DFT results

MgMn4O8 (#166) by HSE06 => calculated band gap 1.4 eV
Bi3O5 (P-1) by HSE06 => calculated band gap 2.2 eV
C8H6N2O2 (P-1) by HSE06 => calculated band gap 2.8 eV
KAgF3 (Pnma) by HSE06 => calculated band gap 2.1 eV
CaMgZnF6 (P-31c) by HSE06 => calculated band gap 8.1 eV
LiBa2EuCu4O8 (#38) by HSE06 => calculated band gap 0.0 eV
Tl3TeO3F3 (#160) by HSE06 => calculated band gap 4.0 eV
Co2IrNb4Se12 (#12) by r2SCAN+rVV10 => calculated band gap 0.0 eV
CaHAt (#129) by HSE06 => calculated band gap 3.6 eV
ordered W0.5Mo0.5Te2 (#8) by HSE06 => calculated band gap 0.0 eV
Ba2Sr5B4S13 (#15) by HSE06 => calculated band gap 3.5 eV
YPt8Sb2 (#12) by r2SCAN => calculated band gap 0.0 eV
NaLiPdSe2 (#36) by HSE06 => calculated band gap 1.5 eV
Ca2PdSi (#11) by HSE06 => calculated band gap 0.0 eV
Sr8AuBi5 (I-4) by HSE06 => calculated band gap 1.0 eV
SrFeBP2O8(OH)2 (#15) by HSE06 => calculated band gap 3.9 eV
TeSe (#1) by GW (G0W0 from r2SCAN) => calculated band gap 1.0 eV [experiment: Se0.5Te0.5 (alloy, P3121): optical gap = 0.75 eV (approximate, nominal composition, optical absorption)]
EuSbO2Br (Cmcm) by HSE06 => calculated band gap 2.3 eV
CuZn(SeO3)2 (#14) by HSE06 => calculated band gap 3.3 eV
BaSe3 (#12) by r2SCAN+rVV10 => calculated band gap 0.0 eV [experiment: BaSe3 (P-421m): band gap = 1.6 eV (powder, optical absorption edge)]
Lu2MnTiO6 (#14) by HSE06 => calculated band gap 3.1 eV
Sr3Al2VO9 (P-3m1) by HSE06 => calculated band gap 0.0 eV
CsFeUSe3 (#63) by HSE06 => calculated band gap 0.0 eV
Na2BaUF8 (#1) by r2SCAN+U => calculated band gap 1.9 eV
LaNi3Ga4 (#123) by r2SCAN => calculated band gap 0.0 eV
(N2H5)4(P4O12) (P-1) by HSE06 => calculated band gap 6.9 eV
EuSc2Se4 (Pnma) by HSE06 => calculated band gap 1.5 eV
WPdPt (#44) by r2SCAN => calculated band gap 0.0 eV
C7H9FN2O2 (#2) by HSE06 => calculated band gap 4.3 eV
Li4PbNiO6 (#5) by HSE06 => calculated band gap 2.9 eV
Ba2LuInSe5 (Cmc21) by r2SCAN+rVV10 => calculated band gap 1.6 eV
C7H8BrNO2 (#14) by HSE06 => calculated band gap 3.9 eV